| Formula | Symmetry | Case | experiment | Functional | Formation energy [eV per atom] |
|---|---|---|---|---|---|
| Ag1 Au5 Se3 | #11 | - | - | r²SCAN+rVV10 | -0.04 |
| CoGa2O5 | P-1 | - | - | r²SCAN+U | -1.68 |
| Na2 O6 Os1 V1 | #12 | - | - | HSE06 | -1.71 |
| Bi1 Li1 S2 | #58 | - | - | r²SCAN+rVV10 | -0.82 |
| Bi1 Mn3 Zr2 | #194 | - | - | r²SCAN | -0.16 |
| Ba3 Nb2 O8 | #15 | - | - | r²SCAN | -3.17 |
| Li1 O3 W1 | #9 | - | - | r²SCAN+U | -2.22 |
| Ga2 O14 Zn11 | #160 | spin polarisation off | - | r²SCAN+U | -1.78 |
| Fe6 Ni3 O15 Te1 | #161 | - | - | r²SCAN+U | -1.52 |
| Te4 W1 Zr1 | #2 | - | - | r²SCAN+rVV10 | -0.55 |
| Bi2 Ga1 Ge1 | #164 | - | - | r²SCAN+rVV10 | 0.06 |
| LuIrO4 | Cmmm | no spin | - | r²SCAN | -2.02 |
| Al1 Nb3 | #86 | - | Al1 Nb3 (Pm-3n): formation enthalpy -77 kJ/mol, or -0.2 eV/atom (powder, 298 K, Knudsen effusion vapour pressure) | r²SCAN | -0.09 |
| MnFe2IrO6 | P-1 | - | - | r²SCAN+U | -1.50 |
| antifluorite Be2C | - | - | formation enthalpy -117.2 kJ/mol (298 K) | r²SCAN+rVV10 | -0.30 |
| Ga1 O6 Ti3 | #1 | - | - | r²SCAN+U | -2.92 |
| MgAlGeN3 | Cc | - | - | r²SCAN | -1.03 |
| Cd4 Cu13 S20 Sb4 | #143 | spin polarisation off | - | r²SCAN+rVV10 | -0.38 |
| Bh CoPt | #187 | - | CoPt (P4/mmm): formation enthalpy -25 kJ/mol, or -0.13 eV/atom (thermochemical compilation) | r²SCAN | -0.05 |
| Ge1 O4 Ru1 | #65 | spin polarisation off | - | r²SCAN | -1.38 |
| H1 Mg1 N1 | #129 | spin polarisation off | - | r²SCAN | -0.71 |
| Gd1 O4 Zn3 | #164 | - | - | r²SCAN | -2.02 |
| O6 Sn1 Ti2 | #162 | - | - | r²SCAN+rVV10 | -2.87 |
| Fe6Si2B | P-62m | - | - | r²SCAN | -0.27 |
| Ni2IrO5 | P-1 | - | - | HSE06 | -0.95 |
| C2 N4 O4 S3 | #15 | - | - | HSE06+D3 | 0.26 |
| NbMnSb | F-43m | - | - | r²SCAN | -0.15 |
| As3 Au5 Ge2 | #8 | - | - | r²SCAN+rVV10 | 0.15 |
| Li2MoTe3 | P1 | - | - | r²SCAN | -0.67 |
| B1 Cr3 S6 | #62 | - | - | r²SCAN+rVV10 | -0.90 |
| Ni2ZrS4 | P21/m | - | - | r²SCAN+rVV10 | -1.02 |
| PtSiO4 | Pnc2 | - | - | r²SCAN | -1.65 |